Calculated properties

| Crystal | Space group | System | Theory | Remark | Calculated E<sub>gap</sub> [eV] | experimental value |
|---|---|---|---|---|---|---|
| tetragonal SnCdTeSe | P4/mmm, #123 | at 3 gigapascals | DFT-HSE06 | - | 0.00 | - |
| Cr2VNb2N5 | P-1 | P-1 order | HISS | - | 0.00 | - |
| trigonal CsMnFeO<sub>6</sub> | P-31c, #163 | - | DFT-HSE06 | not the ground state | 0.57 | - |
| hexagonal chromium disilicide | - | (0001) plane strained biaxially by -0.75% | WC | - | 0.35 | unstrained CrSi2 (P6222): band gap 0.3 eV (approximate) |
| trigonal MgLaNi<sub>2</sub>Sn<sub>2</sub> | P-3m1, #164 | - | vdW-DF-cx | - | 0.00 | - |
| monoclinic naphthalene (C<sub>10</sub>H<sub>8</sub>) | P2<sub>1</sub>/c, #14 | at 1.5 gigapascals | rVV10 | - | 2.79 | C10H8 (P21/c) at ambient pressure: optical gap 3.9 eV (lowest singlet exciton) |
| orthorhombic Ta<sub>5</sub>Sn | Cmmm, #65 | - | DFT-PBEsol | - | 0.00 | - |
| rocksalt nickel monoxide | - | collinear AFM, moments changing sign from one (111) plane to the next | DFT-r2SCAN | - | 2.32 | NiO (rocksalt (cubic), Fm-3m): band gap 4.3 eV |
| Ti<sub>2</sub>AlC MAX phase | - | (10-10) plane strained biaxially by +3% | vdW-DF-C09 | - | 0.00 | unstrained Ti2AlC (MAX phase, P63/mmc): band gap 0 eV (a metal, no gap) |
| monoclinic ZrTaSnS<sub>6</sub> | Cm, #8 | - | HSE06+D3(BJ) | - | 0.00 | - |
| ZrRuCoGa | P4/nmm | - | DFT-r2SCAN | - | 0.00 | - |
| tetragonal YIrAl<sub>6</sub> | P4/mmm, #123 | - | PBEsol+SOC | - | 0.00 | - |